## BaCaSn (space group Pnma)
PBEsol+D3(BJ) results
theoretical direct gap Eg,dir: 0.319 eV

## Rb2AgTaS4 (space group Fddd), (010) face, 6.8 Å film
DFT-PBEsol results
theoretical direct gap Eg,dir: 2.434 eV

## Pb4CdTe5 (space group C2/m), (100) surface, 3.9 Å film
hybrid DFT (HSE06) results
theoretical direct gap Eg,dir: 0.432 eV

## AlGaN2 (space group P3m1), (11-20) surface, 7.9 Å film
DFT (LDA) results
theoretical direct gap Eg,dir: 2.144 eV

## In3Ga3STe5 (space group Cm), sheet, 2 layers
rVV10 results
theoretical direct gap Eg,dir: 0.825 eV

## LiAuP2 (space group C2/m), (010) face, 4.8 Å film
HSEsol results
theoretical direct gap Eg,dir: 2.165 eV

## ZrSn2S6 (space group P-31m)
rVV10 results
theoretical direct gap Eg,dir: 0.355 eV

## GaAl2N2P (space group P3m1), (11-20) face, 8.3 Å film
DFT-PBEsol results
theoretical direct gap Eg,dir: 0.464 eV

## Cs2Ge3Te5 (space group C2/m)
HISS results
theoretical direct gap Eg,dir: 0.524 eV

## SrCa3Ge2 (space group Pmc21)
HSE12s results
theoretical direct gap Eg,dir: 0.744 eV
harmonic average of the effective mass of holes over crystal directions: 0.294 m_0

## Sb2SeTe2 (space group P2/m), nanosheet, 2 layers
HSE12 results
theoretical direct gap Eg,dir: 0.877 eV
experiment: bulk Sb2SeTe2 (R-3m): band gap 0.34 eV (296 K, optical transmission)

## V2AuS4 (space group Imm2), (110) face, 12.3 Å film
hybrid DFT (HSE06) results
theoretical direct gap Eg,dir: 0.813 eV

## CsCaSbCl6 (space group P312), (11-20) face, 10.5 Å film
HSE12 results
theoretical direct gap Eg,dir: 4.455 eV

## Cs2LiIrBr6 (space group P-3m1)
DFT (LDA) results
theoretical direct gap Eg,dir: 1.632 eV

## HgGeS (space group P3m1), (11-20) face, 5.3 Å film
hybrid DFT (HSE06) results
theoretical direct gap Eg,dir: 1.806 eV

## tetragonal TlS (space group I4/mcm), (100) face, 11.5 Å film
DFT-PBEsol results
theoretical direct gap Eg,dir: 0.950 eV
experiment: TlS (TlS II, α-NaFeO2 type, R-3m): optical gap 1.0 eV (298 K, metastable high-pressure phase, measured at ambient pressure; approximate, ±0.1 eV, optical absorption)